When W₂TiSiB₄ (space group No. 47) is calculated with DFT-PBE, the ΔHf is -0.51 eV atom⁻¹.
When SrLiF₃ (space group No. 62) is calculated with r2SCAN+rVV10, the ΔHf is -3.83 eV atom⁻¹.
When Ru₂BaS₂ (space group No. 139) is calculated with DFT-r2SCAN, the ΔHf is -0.86 eV atom⁻¹.
We ran DFT-r2SCAN on GaZn₂IrNb₂ (space group No. 63) and found that its ΔHf is -0.40 eV atom⁻¹.
We ran r2SCAN+rVV10 on VTa₃S₆ (space group No. 182) and found that its ΔHf is -1.38 eV atom⁻¹.
When ZrLaAs (space group No. 139) is calculated with DFT-r2SCAN, the ΔHf is -1.13 eV atom⁻¹.
When lutetium oxide chloride (space group No. 129) (non-spin-polarized) is calculated with HSE06+D3, the ΔHf is -3.28 eV atom⁻¹. In the lab, LuOCl (phase not stated) shows a formation enthalpy of -227 kcal/mol (298 K).
When Ga₆Fe₆Nb (space group No. 191) is calculated with DFT-r2SCAN, the ΔHf is -0.17 eV atom⁻¹.
When TiSrNa₂Se₄ (space group No. 70) is calculated with DFT-PBE, the ΔHf is -1.34 eV atom⁻¹.
When CsAuF4 (space group I4/mcm) is calculated with DFT-r2SCAN, the ΔHf is -1.95 eV atom⁻¹.
When BaReO3Cl3 (space group Pmn21) is calculated with r2SCAN+rVV10, the ΔHf is -2.03 eV atom⁻¹.
When HfCrScO₅ (space group No. 9) is calculated with DFT-PBE, the ΔHf is -2.96 eV atom⁻¹.
We ran r2SCAN+rVV10 on ZnCdHg₂Po₄ (space group No. 121) and found that its ΔHf is -0.15 eV atom⁻¹.
When VNbK₂S₄ (space group No. 51) is calculated with r2SCAN+rVV10, the ΔHf is -1.32 eV atom⁻¹.
We ran DFT-r2SCAN on CoCuO₃ (space group No. 148) and found that its ΔHf is -0.98 eV atom⁻¹.
When Cr₂NaO₃ (space group No. 164) is calculated with DFT-r2SCAN, the ΔHf is -2.03 eV atom⁻¹.
When NiPtSi (space group P-62m) is calculated with DFT-r2SCAN, the ΔHf is -0.62 eV atom⁻¹.
We ran r2SCAN+rVV10 on K2PtI4Cl2 (space group I4/mmm) and found that its ΔHf is -1.06 eV atom⁻¹.
When TaSr₂O₄ (space group No. 139) is calculated with DFT-r2SCAN, the ΔHf is -3.06 eV atom⁻¹.
When antimony telluride iodide (space group No. 62) is calculated with optB86b-vdW, the ΔHf is -0.20 eV atom⁻¹. In experiments on SbTeI (C2/m), the formation enthalpy is -55.9 kJ/mol (at 298 K, by electromotive force measurements).
We ran r2SCAN+rVV10 on FeAgK₂Cl₆ (space group No. 14) and found that its ΔHf is -1.56 eV atom⁻¹.
We ran DFT-r2SCAN on In₂NiCa (space group No. 63) and found that its ΔHf is -0.44 eV atom⁻¹.
We ran DFT-r2SCAN on Li₃RbBr₄ (space group No. 31) and found that its ΔHf is -1.77 eV atom⁻¹.
When Na2VO2 (space group P-3m1) is calculated with DFT-r2SCAN, the ΔHf is -1.84 eV atom⁻¹.
When AgLiI₂ (space group No. 123) is calculated with DFT-r2SCAN, the ΔHf is -0.81 eV atom⁻¹.
We ran r2SCAN+rVV10 on NaCl-type thorium nitride and found that its ΔHf is -1.80 eV atom⁻¹. In the lab, ThN (Fm-3m) shows a formation enthalpy of -93.5 kcal/mol (single crystal, 298 K).
When TlTiF4 (space group P4/mmm) is calculated with DFT-r2SCAN, the ΔHf is -3.08 eV atom⁻¹.
We ran DFT-r2SCAN on AcBC₂N₂ (space group No. 2) and found that its ΔHf is -0.63 eV atom⁻¹.
When LiCuBe5 (space group P-6m2) is calculated with DFT-r2SCAN, the ΔHf is -0.05 eV atom⁻¹.
We ran r2SCAN+U on Cr₃AlMg₂O₈ (space group No. 166) and found that its ΔHf is -2.80 eV atom⁻¹.
We ran DFT-PBE on Ni₃Zr (space group No. 221) and found that its ΔHf is -0.44 eV atom⁻¹.
When RhScSi (space group No. 189) is calculated with DFT-r2SCAN, the ΔHf is -1.14 eV atom⁻¹.